Calculated properties

## Mo2TeSe3 in P21/m
HSE06 results
calculated direct band gap: 1.53 eV
calculated band gap including spin-orbit coupling: 1.18 eV
experiment: Mo2TeSe3 (alloy, P63/mmc): optical gap 1.42 eV (1 layer, photoluminescence peak)

## CdZn₂Te₂S in Cmc2₁
r²SCAN+rVV10 results
electron effective mass in the lightest direction: 0.12 m_e
heaviest principal electron mass: 0.15 m_e
interband spacing to the next-higher band at the electron band edge: 0.79 eV
closest approach in energy of the next band to the lowest conduction band in the vicinity of the CBM: 0.70 eV
energy of the lowest opposite-spin conduction state above the conduction band minimum: 0.00 eV
smallest principal effective mass of holes: 0.45 m_e